First-principles data

Within DFT (PBE), monoclinic PdNi3GeSi3 (Pm) is found to have an average DOS within approximately ±0.2 eV of the Fermi level of 0.297 states/eV per atom.
Within DFT (PBE), orthorhombic Sc2AlAs3 (Immm) is found to have an average DOS within approximately ±0.2 eV of the Fermi level of 0.178 states/eV per atom.
Within r2SCAN+D3(BJ), GaAlNP (Pmm2) (-2% biaxial strain in the (001) plane) (remark: doubtful) is found to have an average DOS within approximately ±0.2 eV of the Fermi level of 0.034 states/eV per atom.
Within DFT-LDA, tetragonal AlCu (P4/nmm) is found to have an average DOS within approximately ±0.2 eV of the Fermi level of 0.243 states/eV per atom and a Fermi-surface average of vF of 8.833 10⁵ m/s.
hexagonal NiCu (P-6m2) was studied in DFT (PBEsol) (remark: doubtful), where its average DOS within approximately ±0.2 eV of the Fermi level equals 0.835 states/eV per atom.
hexagonal HfCrN2 (P-6m2) was studied in DFT (PBEsol) (remark: doubtful), where its average DOS within approximately ±0.2 eV of the Fermi level equals 0.402 states/eV per atom.
Within r2SCAN meta-GGA, tetragonal ordered Zr0.5Ti0.5Se2 (I-4m2) (biaxially strained by +4.5% in the (001) plane) (remark: doubtful) is found to have an average DOS within approximately ±0.2 eV of the Fermi level of 0.100 states/eV per atom.
Within LAK, cubic Ti3AlN4 (Pm-3m) is found to have an average DOS within approximately ±0.2 eV of the Fermi level of 0.351 states/eV per atom.
Fe4S3Te (P4mm) (+2% biaxial strain in the (001) plane) was studied in PBE+D3(BJ) (remark: doubtful), where its average DOS within approximately ±0.2 eV of the Fermi level equals 0.621 states/eV per atom, its elastic strain energy equals 7.969 meV per atom and its mean biaxial stress (tension positive) equals 3.844 GPa.
Within DFT-LDA, Si2C3 (R3m) (at 3 GPa) is found to have an average DOS within approximately ±0.2 eV of the Fermi level of 0.154 states/eV per atom.
Within DFT (PBE), hexagonal indium monoselenide (P63/mmc) (in the InTe lattice) is found to have an average DOS within approximately ±0.2 eV of the Fermi level of 0.470 states/eV per atom.
monoclinic Si5C3 (Cm) was studied in DFT-LDA, where its average DOS within approximately ±0.2 eV of the Fermi level equals 0.108 states/eV per atom.
orthorhombic KYCoO3 (Imm2) was studied in BLYP, where its average DOS within approximately ±0.2 eV of the Fermi level equals 0.448 states/eV per atom, its near-EF spin polarization equals -99.54 % and its highest spin moment of any atom equals 0.884 μB.
monoclinic In3BSb4 (Pm) was studied in DFT (PBE), where its average DOS within approximately ±0.2 eV of the Fermi level equals 0.108 states/eV per atom.
Within DFT (PBE), cubic MnPd2As (Fm-3m) is found to have an average DOS within approximately ±0.2 eV of the Fermi level of 0.382 states/eV per atom, a Fermi-surface average of vF of 5.615 10⁵ m/s, a near-EF spin polarization of 9.46 % and a highest spin moment of any atom of 4.423 μB.
cubic sodium silicide (Pm-3m) was studied in vdW-DF-cx, where its average DOS within approximately ±0.2 eV of the Fermi level equals 0.421 states/eV per atom, its Fermi-surface average of vF equals 11.21 10⁵ m/s and its total energy with respect to the C2/c structure equals 427.9 meV per atom.
WTaSi2 (P-6m2) was studied in DFT (PBEsol), where its average DOS within approximately ±0.2 eV of the Fermi level equals 0.468 states/eV per atom and its Fermi-surface average of vF equals 4.779 10⁵ m/s.
cubic tin (Pm-3m) was studied in DFT (PBEsol) (remark: doubtful), where its average DOS within approximately ±0.2 eV of the Fermi level equals 0.572 states/eV per atom.
rhombohedral Nb5CN4 (R-3m) (at a pressure of 6 GPa) was studied in WC, where its average DOS within approximately ±0.2 eV of the Fermi level equals 0.414 states/eV per atom.
When TiCo2Al (Fm-3m) is measured, the ordered moment is 0.35 μB (for Co). tetragonal TiCo2Al (P4/mmm) was studied in RPBE, where its average DOS within approximately ±0.2 eV of the Fermi level equals 0.431 states/eV per atom, its Fermi-surface average of vF equals 3.336 10⁵ m/s, its near-EF spin polarization equals 68.05 % and its highest spin moment of any atom equals 0.605 μB.
Within DFT (PBE), monoclinic TaVS5 (Pm) is found to have an average DOS within approximately ±0.2 eV of the Fermi level of 0.470 states/eV per atom.
monoclinic PtNi3Si4 (Pm) was studied in MS2, where its average DOS within approximately ±0.2 eV of the Fermi level equals 0.263 states/eV per atom.
SrCaZrCrO6 (Pmmm) was studied in DFT (PBEsol), where its average DOS within approximately ±0.2 eV of the Fermi level equals 0.349 states/eV per atom, its near-EF spin polarization equals 100 % and its highest spin moment of any atom equals 1.851 μB.
Within DFT (PBEsol), monoclinic NbReGe2Si2 (Cm) (biaxially strained by +0.5% in the (001) plane) is found to have an average DOS within approximately ±0.2 eV of the Fermi level of 0.250 states/eV per atom, an elastic strain energy of 0.842 meV per atom and a mean biaxial stress (tension positive) of 2.045 GPa.